compound; space group; system; method; computed band-gap energy [eV]; experiment
Hf3TiO8; I-42m; -; r2SCANh; 4.86; -
rock-salt rubidium bromide; -; -; DD-r2SCANH with spin-orbit coupling; 7.38; band gap = 7.7 eV (single crystal)
BeSO4 (anhydrous beryllium sulfate); P3_121; -; an optimally tuned hybrid; 11.61; -
Cu2SiS3; Imm2; -; HSE06; 1.22; Cu2SiS3 (phase not stated): band gap = 2.56 eV
Li2CaC; R-3m; -; r²SCAN; 0.00; -
Re3S2Br5; P-1; no spin; PBE; 1.83; -
Li2BeF4 (dilithium tetrafluoroberyllate); R-3; -; DD-r2SCANH; 14.66; -
Li2BaAs2; I4/mmm; -; DD-r2SCANH with spin-orbit coupling; 0.79; -
HgTe (mercury(II) telluride); P-1; -; HSE06; 1.35; HgTe (F-43m): band gap = 0 eV (a semimetal, at an unstated temperature)
NaCu3HfSe4; P-43m; -; HSE06; 2.51; -
Rb2Te7; R-3; -; HSE06; 0.66; -
cubic dirubidium telluride; -; -; HSE06; 2.71; Rb2Te (phase not stated): band gap = 3.3 eV